Within DFT (LDA), BaF2 in P4/nmm is found to have a calculated smallest direct gap of 6.314 eV. Experiment gives BaF2 (fluorite, Fm-3m) a smallest direct gap of 11.0 eV (single crystal, Γ15-Γ1 interband transition, above exciton peak, reflection spectra).

Within DFT-r2SCAN, BiGaCl6 in R-3 (in the unit cell of BiAlCl6) is found to have a calculated smallest direct gap of 3.245 eV.

Within SCAN, RbMgCuTe2 in I-4m2 (uniaxial strain ε = +2% along [110]) is found to have a calculated smallest direct gap of 1.911 eV.

Na2SeS in P63mc (-0.8% biaxial strain in the (10-10) plane) was studied in DFT-HSE06, where its calculated smallest direct gap equals 1.879 eV, its hole mass (harmonic mean over directions) equals 0.878 m_e, its energy relative to the unstrained cell equals 0.755 meV/atom and its mean in-plane stress, positive in tension equals -0.370 GPa.

SrNb2O6 in P-31m (under biaxial strain of -2.4% in the (0001) plane) was studied in DD-r²SCANH, where its calculated smallest direct gap equals 6.379 eV. Experiment gives unstrained SrNb2O6 (P21/c) a band gap of 4.18 eV (powder, UV-vis diffuse reflectance absorption edge).

Within r²SCAN+SOC, ordered Sc0.2In0.6Al0.2N in Imm2 is found to have a calculated smallest direct gap of 0.927 eV.

AgCuCdSiS4 in I-4 was studied in DFT-HSE06, where its calculated smallest direct gap equals 2.178 eV and its hole mass (harmonic mean over directions) equals 0.585 m_e.

Within DFT-HSE06, ordered Cd0.25Mg0.75O in R-3m is found to have a calculated smallest direct gap of 3.958 eV.

B6As5Sb in Pm ((100) biaxial strain, ε∥ = -3%, ε⊥ = 0) was studied in TASK, where its calculated smallest direct gap equals 1.276 eV.

Within DFT-HSE06, Na3Sc3Ga2N6 in P-6 (+1.6% biaxial strain in the (0001) plane, other dimensions held) is found to have a calculated smallest direct gap of 1.054 eV.

C2H12B2N2 in P2_1/c was studied in HSE06+D3(BJ), where its calculated smallest direct gap equals 7.793 eV.

Within B1WC, In2Al3As4Bi in I-4m2 is found to have a calculated smallest direct gap of 0.942 eV.

Within DD-PBE0, InSbF6 in C2/m is found to have a calculated smallest direct gap of 6.416 eV.

Within r²SCAN+D4, C12H12O4 in C2/m (pressurized to 1.5 GPa) is found to have a calculated smallest direct gap of 4.712 eV.

Within DD-r²SCANH, SrO2 in Pnma is found to have a calculated smallest direct gap of 6.749 eV.

chalcopyrite CdSnP2 in I-42d (strained +3.6% in shear between [110] and [001]) was studied in B3LYP, where its calculated smallest direct gap equals 1.320 eV. When unstrained CdSnP2 (chalcopyrite, I-42d) is measured, the band gap is 1.17 eV.

Te in P3121 (+2.4% uniaxial strain along [0001]) was studied in DFT-HSE06, where its calculated smallest direct gap equals 0.749 eV, its energy relative to the unstrained cell equals 2.599 meV/atom and its uniaxial stress, positive in tension equals 0.952 GPa. As measured, unstrained Te (P3121) has a band gap of 0.32 eV (298 K).

Within HSEsol, Yb4Sb2O in I4/mmm (remark: 4f levels left out) is found to have a calculated smallest direct gap of 1.298 eV.

YLuAl2O6 in P-3m1 was studied in DFT-HSE06, where its calculated smallest direct gap equals 5.696 eV and its median energy of the optical transitions equals 12.28 eV.

SrSiVSbO8 in P3 was studied in LC-ωPBE, where its calculated smallest direct gap equals 10.32 eV.

Ga4B4As6BiSb in Pm was studied in DFT-HSE06, where its calculated smallest direct gap equals 0.716 eV.

CdSbO2F in P2_1/m (uniaxial strain ε = -2% along [010]) was studied in HSEsol, where its calculated smallest direct gap equals 3.048 eV.

Within HISS, ordered Cd0.8Mg0.2S0.2Te0.8 in R3m is found to have a calculated smallest direct gap of 1.594 eV and a hole mass (harmonic mean over directions) of 0.327 m_e.

Within DFT-r2SCAN, Rb2K2MgBi2 in R-3m (on the lattice of Rb2K2CdBi2) is found to have a calculated smallest direct gap of 0.700 eV.